Simulation summary

compound  space group  case  functional  remark  result  measured
InScZnO4  No. 160  under biaxial strain of +2% in the (0001) plane  HSE06  -  calculated minimum direct band gap 3.308 eV  -
NpNi2Ge2  No. 123  uniaxially strained by +0.5% along [001]  SevenNet-l3i5 (machine-learned potential)  -  average volume per atom 16.3 A^3/atom  -
Pd3Sb  No. 221  with the lattice vectors of Ni3Sb  r2SCAN  -  nearest-neighbor distance averaged over all atoms 2.612 Å; Pd-site bond length averaged over the 12 nearest neighbours 2.612 Å  -
Au2SnSb2  No. 166  under biaxial strain of -3% in the (0001) plane  LDA  -  calculated energy gap 0.00 eV  -
Y5ScSb6  No. 12  under biaxial strain of +1.5% in the (001) plane  PET-OMat-S (machine-learned potential)  -  energy difference ΔE with respect to the unstrained lattice 3.363 meV per atom; average in-plane stress (σxx + σyy)/2 (tensile > 0) 1.220 GPa  -
BaSrMgLaTe4  No. 10  -  r2SCAN  -  Debye temperature from elastic constants 204.4 K  -
C14H8Se2  No. 61  -  r2SCAN+rVV10  -  average volume per atom 11.3 A^3/atom  volume 11.95 Å³/atom (293 K, diffraction)
CaCuO2  P21/m  at 4 GPa  LDA  -  calculated energy gap 0.00 eV  CaCuO2 (P4/mmm) at ambient pressure: band gap 1.5 eV
carbon bisulfide  No. 136  -  HSE06+D3  -  calculated minimum direct band gap 4.073 eV  -
MoSn2Se3Te3  No. 156  -  LDA  -  average volume per atom 25.5 A^3/atom  -
Ti4W5  I4/mmm  +3.6% uniaxial strain along [100]  r2SCAN+SOC  -  near-Fermi-level density of states (DOS, window half-width ≈ 0.2 eV) 1.130 states/eV per atom  -
Ca2AgCuS2F2  P-4m2  -  evGW0@r2SCAN  -  calculated energy gap 2.44 eV  -
ZrSeTe  No. 156  -  r2SCAN+D3(BJ)  -  D_calc 5.838 g/cm3; nearest-neighbor distance averaged over all atoms 2.759 Å  -
Mg3Y3RhCuZn  P-62m  -  PBEsol  -  formation energy from the elements -0.38 eV atom⁻¹  -
L12 PdCu3  Pm-3m  +1.5% uniaxial strain along [110]  EAM (force field)  -  average volume per atom 12.7 A^3/atom  unstrained PdCu3 (Pm-3m): volume 12.56 Å³/atom (diffraction)
cobalt metal  No. 225  uniaxially strained by -3% along [001]  MGGAC  -  calculated energy gap 0.00 eV  unstrained Co (A1, Fm-3m): band gap 0 eV (metallic, no gap)
CrZn  No. 129  two-up, two-down spin sequence  LDA  -  magnetization M 0.00 μB per atom  -
AlB2-type tantalum diboride  No. 191  -  r2SCAN  -  formation energy from the elements -0.66 eV atom⁻¹  formation enthalpy -52 kcal/mol (AlB2 type, 298 K)
BaLaBS4  No. 12  -  HSE06  -  average volume per atom 24.5 A^3/atom  -
AcLaTl2Te3Se  No. 8  Cm configuration, 50% heteroatomic pairs  r2SCAN  -  hole effective mass (harmonic mean over directions) 0.304 m₀; energy relative to the ordered Pm structure 4.582 meV per atom  -
BaLuCuCoO5  No. 99  -  PBEsol  doubtful: two programs disagree under PBEsol  reflectance at 589 nm 34.99 %; k at 589 nm 1.805  -
In2CuGeO5  P3m1  -  BEEF-vdW  doubtful: the cells may be in different spin or electronic states, so their differences needn't come from the stated change  near-Fermi-level density of states (DOS, window half-width ≈ 0.2 eV) 0.399 states/eV per atom  -
AuCu2Sn3  P63/mmc  -  r2SCAN  -  calculated energy gap 0.00 eV  -
CaNiCl4  No. 140  -  AM05  -  formation energy from the elements -1.41 eV atom⁻¹  -
Sn4Si7C  No. 6  -  SG4  -  near-Fermi-level density of states (DOS, window half-width ≈ 0.4 eV) 0.158 states/eV per atom  -
Hf3Ta2Co2  C2/m  -  PBEsol+DMFT  -  largest local d moment surviving at long times in the paramagnet 0.130 μB; largest unscreened (instantaneous) d-shell local moment 1.427 μB; quasiparticle mass renormalization 1.113  -
TiMnCo4Sn2  No. 129  -  LDA  -  near-Fermi-level density of states (DOS, window half-width ≈ 0.4 eV) 0.661 states/eV per atom; spin polarization ratio near the Fermi energy 0.05 %; maximum local spin moment 3.151 μB  -
Ag9Li  No. 47  -  PBEsol  without LO-TO splitting  highest-frequency Γ mode without LO–TO splitting 322 cm^-1  -
dicobalt carbide  No. 58  uniaxially strained by +0.8% along [001]  SevenNet-l3i5 (machine-learned potential)  -  average volume per atom 9.2 A^3/atom  unstrained Co2C (Pnnm): volume 9.38 Å³/atom (diffraction)
CoAuSn  No. 139  -  PBEsol  -  average volume per atom 16.7 A^3/atom  -
Co2CuAl3  P4/mmm  -0.75% biaxial strain in the (100) plane  PBEsol  -  near-Fermi-level density of states (DOS, window half-width ≈ 0.2 eV) 0.418 states/eV per atom; energy difference ΔE with respect to the unstrained lattice 1.145 meV per atom; average in-plane stress (σxx + σyy)/2 (tensile > 0) -2.061 GPa  -
TiSn3S7Se  No. 160  -  LAK  -  calculated minimum direct band gap 1.110 eV  -